First-principles data

Formula & Space group & Case & Functional & Remark & Bulk modulus [GPa] & measured \\
\hline
Li2TaNbO6 & Amm2 & - & GGA-PBEsol & - & 74 & - \\
trigonal In$_{2}$GaP$_{2}$As & P3m1 & same cell size and shape as In$_{2}$GaP$_{2}$Sb & DFT-LDA & - & 50 & - \\
rocksalt lead selenide & - & - & GGA-PBEsol & - & 54 & bulk modulus 47.9 GPa (rock salt, 298 K, high-pressure neutron powder diffraction) \\
cubic Al$_{3}$Ag & Pm$\bar{3}$m & same cell size and shape as Pt$_{3}$Ag & GGA-PBE & - & 104 & - \\
AlNbMo2 & Fm-3m & - & r2SCAN meta-GGA & - & 202 & - \\
tetragonal Cr$_{6}$ZnGeC$_{2}$ & P4/mmm & - & DFT-LDA & - & 262 & - \\
monoclinic ordered PdNiGe$_{0.5}$Si$_{1.5}$ & Pm & - & MACE-MPA-0 (machine-learned potential) & - & 150 & - \\
rhombohedral MnCoTi$_{2}$O$_{6}$ & R3 & - & rigid-ion Morse (force field) & not the ground state & 150 & - \\